{"compound": "(11-20)-oriented hexagonal CdTe surface", "system": "7.0 Å thick", "method": "HSE06@PBE", "VBM depth below vacuum [eV]": 5.93, "measured": "CdTe (phase not stated): ionisation energy = 5.78 eV (p-type, quoted as hole affinity)"}
{"compound": "(11-20)-oriented InGaP2 surface", "space_group": "#156", "system": "6.1 Å thick", "method": "HSE06", "electron affinity (EA) [eV]": 4.16}
{"compound": "CoSbS", "space_group": "P213", "system": "(001) surface, 5.8 Å film", "method": "PBE", "remark": "doubtful: the gap is so narrow that the bands may be crossed or inverted", "calculated band gap [eV]": 0.07, "measured": "bulk CoSbS (Pbca): band gap = 0.69 eV (polycrystal, Arrhenius slope of the intrinsic resistivity above 700 K)"}
{"compound": "Y2TaNbO8", "space_group": "#5", "method": "MACE-MPA-0 (machine-learned potential)", "shear modulus (VRH average) [GPa]": 62.60, "polycrystalline Young's modulus (Hill) [GPa]": 163.6}
{"compound": "stishovite (SiO2)", "space_group": "#136", "system": "(1 0 0)-oriented surface, 6.3 Å thick", "method": "PBEsol+D3(BJ)", "electron affinity (EA) [eV]": 4.05, "measured": "SiO2 (amorphous): electron affinity = 0.9 eV (300 K, approximate)"}
{"compound": "(0 1 0)-oriented NaCuO2 surface", "space_group": "#12", "system": "5.5 Å thick", "method": "r²SCAN", "electron affinity (EA) [eV]": 5.38}
{"compound": "InGaAs2", "space_group": "#160", "system": "Vac_Ga⁰ (site 2 of 2), 32-site supercell, all Δμ = 0 relative to the elemental phases", "method": "RPBE", "remark": "doubtful: it includes the strain energy of another functional's geometry", "formation energy [eV]": 2.75}
{"compound": "Ge", "space_group": "#164", "system": "Ga_Ge, 1/36 substitution", "method": "PET-OMat-S (machine-learned potential)", "substitutional energy [eV]": 0.14}
{"compound": "HgTe", "space_group": "F-43m", "system": "(110) surface, 13.8 Å film", "method": "PBE", "electron affinity (EA) [eV]": 4.07, "measured": "HgTe (F-43m): electron affinity = 5.5 eV"}
{"compound": "InGaSe2", "space_group": "#186", "system": "atomically thin sheet, 2-layer", "method": "LDA", "remark": "doubtful", "VBM depth below vacuum [eV]": 5.50}
{"compound": "(1 0 0)-oriented PdNiInSb surface", "space_group": "#31", "system": "3.6 Å thick", "method": "r2SCAN+rVV10", "E_vac − E_F [eV]": 4.40}
{"compound": "Li2GaAlO4", "space_group": "#20", "method": "SevenNet-l3i5 (machine-learned potential)", "formation energy per atom [eV/atom]": -2.38}